First-principles data

Crystal; Space group; Functional; Remark; Result; experiment
As2S3; R-3m, rhombohedral; r2SCAN+rVV10; -; bulk elastic modulus 42 GPa; As2S3 (monoclinic alpha (orpiment), P21/c): bulk modulus = 13.3 GPa (300 K, high-pressure powder XRD)
NbYB3; P21/m, monoclinic; r2SCAN; -; "imaginary part of the dielectric constant due to interband transitions at 0.5 eV 37; imaginary part of the dielectric constant due to interband transitions at 0.75 eV 34; imaginary part of the dielectric constant due to interband transitions at 1 eV 31; imaginary part of the dielectric constant due to interband transitions at 1.25 eV 26; imaginary part of the dielectric constant due to interband transitions at 1.5 eV 24; imaginary part of the dielectric constant due to interband transitions at 2 eV 20"; -
SrAg3F6; Cmmm; r2SCAN shifted to the HSE06 gap; -; "calculated absorption threshold measured from the band-gap energy 0.00 eV; E_onset (direct absorption, α = 10/μm) 1.48 eV; ideal solar cell efficiency for a 0.5 μm thick absorber with direct absorption only 30.2 %"; -
SbP5; P21/m; r2SCAN; -; "shortest P–P distance 2.19 Å; minimum antimony–phosphorus bond distance d_min 2.64 Å"; -
C16H20Gd2O20S2; P-1, triclinic; r2SCAN+rVV10; -; magnetization M 0.12 Bohr magnetons per atom; -
Ti5Co4Au; P4/mmm; r2SCAN; metallic, and in good metals electrons carry most of the heat; "ratio of bulk modulus to shear modulus 2.18; longitudinal sound velocity 5.65 km/s; transverse sound velocity 3.02 km/s; mean sound velocity vm 3.37 km/s; Debye temperature TD 416 K; κ_min 1.1 W/mK"; -
MgMnRh2; P4/mmm; r2SCAN; -; calculated E_gap 0.00 eV; -
C3H5N9; P-1, triclinic; r2SCAN+rVV10; -; "occupation n_2p per C atom 2.4; VBM-referenced center of mass of the occupied C 2p partial DOS -6.52 eV; occupation n_1s per H atom 0.5; VBM-referenced center of mass of the occupied H 1s partial DOS -7.23 eV; occupation n_2p per N atom 3.3; VBM-referenced center of mass of the occupied N 2p partial DOS -4.92 eV"; -
Co2ZrSc; P4/mmm, tetragonal; r2SCAN; -; magnetization M 0.30 Bohr magnetons per atom; -
Cs2Ga3As5O18; C2/c, monoclinic; r2SCAN shifted to the HSE06 gap; -; "E_onset (direct absorption, α = 1/μm) 5.39 eV; calculated absorption threshold measured from the band-gap energy 0.64 eV; E_onset (direct absorption, α = 10/μm) 6.28 eV; direct optical absorption coefficient α at λ = 589 nm 0.00 per μm; ideal solar cell efficiency for a 0.5 μm thick absorber with direct absorption only 0.0 %"; -
MnAgNaCl6; C2, monoclinic; r2SCAN+U+rVV10; -; CBM effective mass 19.00 m0; -
Cu15Ni; P-6m2, hexagonal; r2SCAN; -; "Ni 3d projected DOS at the Fermi level (states/eV per Ni atom) 0.73; Cu 3d projected DOS at the Fermi level (states/eV per Cu atom) 0.12"; -
Tl3TaSeS3; R3m; r2SCAN+rVV10; -; "ab-plane effective electron mass 1.7 m0; electron mass parallel to the c-axis 0.55 m0"; -
GaCu3Ca2Ge4; P-4m2, tetragonal; r2SCAN; -; bulk elastic modulus 84 GPa; -
Tl5RbCl6; C2/m, monoclinic; r2SCAN+rVV10 shifted to the HSE06 gap; -; "E_onset (direct absorption, α = 1/μm) 3.61 eV; calculated absorption threshold measured from the band-gap energy 0.03 eV; E_onset (direct absorption, α = 10/μm) 4.24 eV; direct optical absorption coefficient α at λ = 589 nm 0.00 per μm; ideal solar cell efficiency for a 0.5 μm thick absorber with direct absorption only 0.8 %"; -
Rb3Ce2PuS6; C2/m; r2SCAN+rVV10; -; "DOS effective mass md* of the conduction band 12 m0; NC (300 K) 1.1e+21 cm^-3; gap to the next-higher conduction band in the same spin channel 0.08 eV; energy of the opposite-spin conduction band minimum above the CBM 0.62 eV; density of states effective mass of holes 14 m0; valence band effective density of states Nv at 300 K 1.3e+21 cm^-3"; -